Computed values

Calculations on karrooite (magnesium dititanate) (space group Cmcm) with DFT-HSE06 yield a Young's modulus E from the HSE06 hybrid functional of 213 GPa, a G_HSE06 of 82 GPa and a B of 182.2 GPa. In the lab, MgTi2O5 (Cmcm) shows a Young's modulus of 250 GPa (298 K) and a bulk modulus of 167 GPa (single crystal, high-pressure single-crystal X-ray diffraction to 8 GPa).
With DFT-HSE06, we obtain for tetravanadium heptoxide (space group P-1) a Young's modulus E from the HSE06 hybrid functional of 259 GPa, a G_HSE06 of 99 GPa and a B of 220 GPa.
With DFT-HSE06, we obtain for rubidium thulium double tungstate (space group P-3m1) a Young's modulus E from the HSE06 hybrid functional of 39 GPa, a G_HSE06 of 16 GPa and a B of 24.1 GPa.
With DFT-HSE06, we obtain for Ca3Tc2O7 (space group Cmc21) a Young's modulus E from the HSE06 hybrid functional of 199 GPa, a shear modulus of 76.5 GPa, a B (HSE06) of 166 GPa and a polycrystalline Poisson's ratio of 0.300.
With DFT-HSE06, we obtain for orthorhombic distrontium silicide a Young's modulus E from the HSE06 hybrid functional of 47 GPa, a shear modulus of 18.7 GPa, a B (HSE06) of 30 GPa and a polycrystalline Poisson's ratio of 0.245.
Calculations on RbRh5S8 (space group C2/m) with DFT-HSE06 yield a Young's modulus E from the HSE06 hybrid functional of 97 GPa, a shear modulus of 38 GPa, a B of 79 GPa, a smallest directional shear modulus of 20.9 GPa and a minimum Poisson's ratio over all directions of 0.107.
With DFT-HSE06, we obtain for FeSbO4 (space group Cmmm) a Young's modulus E from the HSE06 hybrid functional of 271 GPa, a shear modulus of 105.9 GPa and a B (HSE06) of 205 GPa.
With DFT-HSE06, we obtain for Cs6OCl4 (space group R-3c) a Young's modulus E from the HSE06 hybrid functional of 16 GPa, a G_HSE06 of 6 GPa, a B (HSE06) of 11 GPa and a specific modulus of 4.47 GPa cm³/g.
Calculations on Na2ZrTeO6 (space group R-3) with DFT-HSE06 yield a Young's modulus E from the HSE06 hybrid functional of 201 GPa, a shear modulus of 79 GPa, a B of 144 GPa, a smallest directional shear modulus of 58.5 GPa and a minimum thermal conductivity κ_min of 1.598 W/mK.
With DFT-HSE06, we obtain for CrVMoO7 (space group P-1) a Young's modulus E from the HSE06 hybrid functional of 93 GPa, a G_HSE06 of 35 GPa and a B of 96.5 GPa.
With DFT-HSE06, we obtain for hexagonal yttrium indate (space group P63cm) a Young's modulus E from the HSE06 hybrid functional of 176 GPa, a G_HSE06 of 67 GPa, a B (HSE06) of 159 GPa and a specific modulus of 29.3 GPa cm³/g.
Calculations on monazite-type lanthanum orthoarsenate with DFT-HSE06 yield a Young's modulus E from the HSE06 hybrid functional of 121 GPa, a shear modulus of 46.3 GPa and a B of 103 GPa.